DFT results

Q: What does GGA-PBE give for NiTiF6 (Fm-3m) (remark: without LO-TO splitting)?
A: The maximum zone-center phonon frequency (no LO-TO splitting) is 641 cm-1.

Q: What does MS2 give for InN (P-6m2)?
A: The mean density of states in a window of roughly ±0.2 eV centred on E_F is 0.114 states/eV per atom.

Q: What does GGA-PBEsol give for LiFeP (P4/nmm) (ε_[110] = +4.5%, uniaxial)?
A: The cell parameter a is 3.742 Å, the density ρ is 3.853 g/cm^3, the average distance from each atom to its closest neighbor is 2.342 Å, the shortest center-to-vertex distance in the Fe coordination polyhedron is 2.208 Å, the longest Fe bond length in the first coordination shell is 2.208 Å and the average Poisson strain is -0.803 %.
In experiments on unstrained LiFeP (P4/nmm), a = 3.692, c = 6.031 Å (powder X-ray diffraction).

Q: What does GGA-PBE give for ε-FeSi (under biaxial strain of +0.5% in the (111) plane)?
A: The cell parameter a is 4.459 Å, the density ρ is 6.290 g/cm^3, the average distance from each atom to its closest neighbor is 2.281 Å, the shortest center-to-vertex distance in the Si coordination polyhedron is 2.273 Å, the longest Si bond length in the first coordination shell is 2.774 Å and the lattice strain Δd/d_0 of the (111) planes is -0.270 %.
Experimentally, unstrained FeSi (B20, P213) has a = 4.49 Å (powder, mechanically alloyed, formed alongside B2 Fe(Al,Si)). Experimentally, unstrained FeSi (P213) has a density of 6.1 g/cm³.

Task: estimate the HSE06@PBE result for AlB5N6 (R3) (at 2 GPa).
Answer: calculated bandgap energy 6.59 eV

Task: estimate the GGA-PBEsol result for fcc Ta (remark: doubtful: the cell is unstable against strain in DFT).
Answer: elastic modulus C11 107.3 GPa, elastic modulus C12 251.7 GPa and elastic modulus C44 50.58 GPa

Q: What does rSCAN give for PdPtSi2 (Pmn21) (+3% biaxial strain parallel to (001), zero out-of-plane strain)?
A: The mean density of states in a window of roughly ±0.2 eV centred on E_F is 0.254 states/eV per atom.

Q: What does GFN1-xTB (tight binding) give for In2PAs (I-42d) (+2.4% biaxial strain parallel to (100), zero out-of-plane strain)?
A: The strain energy is 11.84 meV per atom and the average in-plane stress (tensile positive) is 2.746 GPa.

Q: What does GGA-PBEsol give for BaSrTi2O6 (P4/mmm)?
A: The calculated bandgap energy is 1.82 eV.
When Ba0.5Sr0.5TiO3 (alloy, Pm-3m) is measured, the optical gap is 3.96 eV (film).

Task: estimate the AM05 result for BaHgO2 (R-3m).
Answer: V/N 24.3 Å³/atom
In experiments on BaHgO2 (P6322), the volume is 20.59 Å³/atom (diffraction).

Q: What does PET-OMAD-S (machine-learned potential) give for AsTe (Fm-3m)?
A: The V/N is 24.9 Å³/atom.

Q: What does GGA-PBEsol give for PbFCl (P63/mmc) (ε_[0001] = -1%, uniaxial)?
A: The V/N is 20.3 Å³/atom.
Experiment gives unstrained PbFCl (P4/nmm) a volume of 20.31 Å³/atom (diffraction).

Task: estimate the PET-OMat-S (machine-learned potential) result for MgCdS2 (P3m1).
Answer: frequency of the lowest Γ-point optical mode (negative values denote imaginary frequencies) 65.14 cm-1

Task: estimate the RPBE result for SrNi2As2 (I4/mmm) (under biaxial strain of +3% in the (001) plane) (remark: without LO-TO splitting).
Answer: maximum zone-center phonon frequency (no LO-TO splitting) 204 cm-1

Q: What does GLLB-SC give for a sheet of Sn3S4Se2 (+0.5% biaxial strain in its plane)?
A: The calculated bandgap energy is 2.01 eV.

Q: What does DFT-LDA give for w-BN (ε_[1-100] = +2%, uniaxial)?
A: The cell parameter a is 2.563 Å, the unit-cell parameter c is 4.176 Å, the density ρ is 3.508 g/cm^3, the average distance from each atom to its closest neighbor is 1.556 Å, the shortest center-to-vertex distance in the N coordination polyhedron is 1.556 Å and the longest N bond length in the first coordination shell is 1.574 Å.
In the lab, unstrained BN (w-BN, wurtzite-like, P63mc) shows a density of 3.49 g/cm³. In the lab, unstrained BN (wurtzite, P63mc) shows a = 2.55 Å (300 K).